Computed values

## rhombohedral ordered In0.2Ga0.8Sb (space group R3m), at p = 3 GPa
PBEsol results
cell volume per atom: 28 Å3/atom

## monoclinic ordered Sr0.25Ca0.75Ge (space group Cm), -2% [100] uniaxial strain
HSE12s results
cell volume per atom: 26 Å3/atom

## Pt3O8 (space group R-3)
r²SCAN-L results
cell volume per atom: 11 Å3/atom

## Cs4CdHgBr2 (space group Amm2)
BEEF-vdW results
cell volume per atom: 56 Å3/atom

## yuanjiangite (AuSn)
SevenNet-l3i5 (machine-learned potential) results
cell volume per atom: 24 Å3/atom
lab value: volume = 22.35 Å³/atom (diffraction)

## orthorhombic SiO2 (space group Ima2)
PBEsol results
cell volume per atom: 18 Å3/atom
lab value: SiO2 (P3221): volume = 13.03 Å³/atom (diffraction)

## cubic MgHfRhGa intermetallic (space group F-43m)
SevenNet-l3i5 (machine-learned potential) results
cell volume per atom: 17 Å3/atom

## CsZnP (space group P63/mmc)
HSE06 results
cell volume per atom: 29 Å3/atom